Formula	Symmetry	Case	Theory	Result	experimental value
Zn3Cd5Se6Te2	#160	magnesium incorporated on the zinc sublattice (site 1 of 3), on 1 of 9 sublattice sites	r²SCAN	unit-cell parameter a 4.285 Å; c lattice constant 84.92 Å; average distance from the impurity site to the 4 nearest atoms 2.684 Å; relative change in volume per atom 0.609 %	-
Zn3CdS3Se	#8	-	HSE06	unit-cell parameter a 14.70 Å; unit-cell parameter b 3.954 Å; c lattice constant 6.876 Å	-
In2AlN2As	Imm2	-	r²SCAN	unit-cell parameter a 3.688 Å; unit-cell parameter b 10.59 Å; c lattice constant 5.292 Å	-
Ni8N	#225	-	r²SCAN	unit-cell parameter a 7.148 Å; crystal density 8.793 g/cc; nearest-neighbor distance averaged over all atoms 1.994 Å; min. internuclear distance 1.842 Å	Ni8N (Fm-3m): a = 7.25 Å (film, electron diffraction)
Ni3La2Si2	-	(001) slab, with a thickness of about 12 Å, orientation given in the ordered crystal's own axes	PBEsol	unit-cell parameter a 3.725 Å; unit-cell parameter b 10.95 Å; nearest-neighbor distance averaged over all atoms 2.486 Å; thickness excluding van der Waals radii 10.51 Å	-
SrAgCu	-	(11-20) film, about 11 Å thick	PBEsol	unit-cell parameter a 4.064 Å; unit-cell parameter b 7.746 Å; nearest-neighbor distance averaged over all atoms 2.764 Å; thickness excluding van der Waals radii 8.958 Å	-
InZnCa	#157	-	r²SCAN	unit-cell parameter a 7.335 Å; c lattice constant 4.619 Å	-
Sr4SbP2	#122	-	r²SCAN	unit-cell parameter a 9.568 Å; c lattice constant 9.447 Å	-
LaCr6S8	R-3	-	PBEsol	unit-cell parameter a 8.583 Å; c lattice constant 10.96 Å	-
VTa2N3	#187	fluorine incorporated on the nitrogen sublattice (next to 6 Ta), on 1 of 12 sublattice sites	r²SCAN	unit-cell parameter a 2.894 Å; c lattice constant 8.505 Å; average distance from the impurity site to the 6 nearest atoms 2.296 Å; relative change in volume per atom 1.444 %	-
BaInBi4	F-43m	Mg substituting for In, 1 in 4	r²SCAN	unit-cell parameter a 9.448 Å; average distance from the impurity site to the 16 nearest atoms 3.953 Å; relative change in volume per atom -0.181 %	-
TiPd4Au3	C2/m	Cu substituting for Au (next to 4 Au and 8 Pd), 1 in 12	r²SCAN	unit-cell parameter a 5.692 Å; unit-cell parameter b 5.694 Å; c lattice constant 8.247 Å; average distance from the impurity site to the 12 nearest atoms 2.817 Å; relative change in volume per atom -1.008 %	-
α-PbO	-	-	r2SCAN+rVV10	unit-cell parameter a 3.991 Å; c lattice constant 4.993 Å	a = 3.975, c = 5.023 Å (red, tetragonal, 300 K)
FeB	#63	beryllium incorporated on the iron sublattice, on 1 of 12 sublattice sites	r²SCAN	unit-cell parameter a 2.897 Å; unit-cell parameter b 7.524 Å; c lattice constant 2.916 Å; average distance from the impurity site to the 7 nearest atoms 2.156 Å; relative change in volume per atom -1.350 %	-
Ga7InN8	#6	oxygen incorporated on the nitrogen sublattice (site 7 of 8), on 1 of 16 sublattice sites	r²SCAN	unit-cell parameter a 5.618 Å; unit-cell parameter b 3.235 Å; c lattice constant 10.58 Å; average distance from the impurity site to the 4 nearest atoms 2.038 Å; relative change in volume per atom 1.251 %	-
Cu4ScLa	#65	nickel incorporated on the copper sublattice, on 1 of 16 sublattice sites	r²SCAN	unit-cell parameter a 4.232 Å; unit-cell parameter b 7.334 Å; c lattice constant 6.923 Å; average distance from the impurity site to the 7 nearest atoms 2.627 Å; relative change in volume per atom -0.439 %	-
Ga4CaO7	#15	titanium incorporated on the calcium sublattice, on 1 of 4 sublattice sites	r²SCAN	unit-cell parameter a 12.96 Å; unit-cell parameter b 9.094 Å; c lattice constant 5.598 Å; average distance from the impurity site to the 5 nearest atoms 2.170 Å; relative change in volume per atom -1.574 %	-
Ti2Pd3	C2/m	Al substituting for Pd (next to 7 Pd and 5 Ti), 1 in 18	PBEsol	unit-cell parameter a 4.712 Å; unit-cell parameter b 14.07 Å; c lattice constant 4.551 Å; average distance from the impurity site to the 12 nearest atoms 2.760 Å; relative change in volume per atom 0.124 %	-
AlCuRu	#216	-	PBEsol	unit-cell parameter a 5.608 Å	-
Zn2MgS2Se	#8	calcium incorporated on the magnesium sublattice, on 1 of 6 sublattice sites	r²SCAN	unit-cell parameter a 13.08 Å; unit-cell parameter b 3.961 Å; c lattice constant 5.629 Å; average distance from the impurity site to the 4 nearest atoms 2.688 Å; relative change in volume per atom 1.757 %	-
Ti4CoPt3Si4	Pm	Ni substituting for Pt (site 2 of 3), 1 in 6	r²SCAN	unit-cell parameter a 6.266 Å; unit-cell parameter b 3.733 Å; c lattice constant 7.199 Å; average distance from the impurity site to the 4 nearest atoms 2.284 Å; relative change in volume per atom -1.611 %	-
pyrochlore Nb2Ca2O7	-	gold incorporated on the niobium sublattice, on 1 of 8 sublattice sites	r²SCAN	unit-cell parameter a 10.42 Å; average distance from the impurity site to the 6 nearest atoms 1.985 Å; relative change in volume per atom -0.484 %	-
Ca2AgCu4As3	C222	-	r²SCAN	unit-cell parameter a 5.815 Å; unit-cell parameter b 5.821 Å; c lattice constant 10.41 Å	-
Sr2PtNiO6	R-3	-	r²SCAN	unit-cell parameter a 5.563 Å; c lattice constant 13.07 Å	-